Simulation summary

Sn4Se2TeS [C2/m] | DFT (LDA) (remark: doubtful: it includes the strain energy of another functional's geometry) | formation energy per atom: -0.4 eV atom⁻¹
As3BiSb4Se6Te6 [Pm] | RPBE+D3 (remark: doubtful: it includes the strain energy of another functional's geometry) | formation energy per atom: -0.1 eV atom⁻¹
InGaAlAsSb2 [Cm] | DFT-PBE | formation energy per atom: -0.2 eV atom⁻¹
MoO6Ta3 [R3] | DFT-r2SCAN | formation energy per atom: -2.2 eV atom⁻¹
IrMo3O8 [P2/m] | DFT-r2SCAN | formation energy per atom: -1.8 eV atom⁻¹
Al5Co2 [P6_3/mmc] | SCAN (remark: doubtful: it includes the strain energy of another functional's geometry) | formation energy per atom: -0.5 eV atom⁻¹; vs experiment: formation enthalpy = -0.434 eV/atom (hexagonal)
CuZn3 [P6_3/mmc] | PET-OMAD-S (machine-learned potential) | formation energy per atom: -0.1 eV atom⁻¹; vs experiment: CuZn3 (phase not stated): formation enthalpy = -33.5 kJ/mol (298 K)
Al5GaN6 [P31m] | DFT (LDA) (remark: doubtful: it includes the strain energy of another functional's geometry) | formation energy per atom: -1.5 eV atom⁻¹
Ge2N8Si3Sn [Pm] | DFT-PBE (remark: doubtful: it includes the strain energy of another functional's geometry) | formation energy per atom: -0.4 eV atom⁻¹
BiI6Sb [R3], 2D form, 1 layer thick | PBE+D3 (remark: doubtful: it includes the strain energy of another functional's geometry) | formation energy per atom: -0.6 eV atom⁻¹
La2LuO6Y [Cm] | DFT-PBE | formation energy per atom: -3.5 eV atom⁻¹
Sb2Se3 [Pnma] | r2SCAN+D4 (remark: doubtful: it includes the strain energy of another functional's geometry) | formation energy per atom: -0.3 eV atom⁻¹; vs experiment: formation enthalpy = -128 kJ/mol (at 298.15 K, by direct synthesis calorimetry)